Compound & Symmetry & System & Functional & Volume [Å³/atom] & observed \\
\hline
vanadium diantimonide (VSb2) & No. 140 & -3% biaxial strain in the (110) plane & r2SCAN+D3(BJ) & 18.8 & unstrained VSb2 (I4/mcm): volume = 20.18 Å³/atom (293 K, diffraction) \\